At the PBEsol level, orthorhombic BaTiO₃ (+2% axial strain in the [010] direction) shows a lattice constant a of 3.930 Å, a lattice constant b of 5.798 Å, a lattice constant c of 5.725 Å, a density of 5.936 g/cm³, a mean distance to the nearest neighbour of 2.060 Å and a shortest distance from Ti to its first shell of neighbours of 1.859 Å. When BaTiO3 (Amm2) is measured, a = 3.99, b = 5.669, c = 5.682 Å (diffraction, on the paper's own axes). When unstrained BaTiO3 (perovskite, P4mm) is measured, the density is 6 g/cm³ (approximate).
According to optB88-vdW, ZrMoS₄ (P2/m, no. 10) (at 4 GPa) has a volume of 18.5 Å³ per atom.
According to r2SCAN, scheelite CaWO₄ (at 6 GPa) has a mean electron effective mass of 3.75 electron masses.
According to optB88-vdW, AgAlNF (P3m1, no. 156) has a density of states within about 0.2 eV of the Fermi level of 0.499 states/eV per atom and a mean Fermi velocity of 2.951 10⁵ m/s.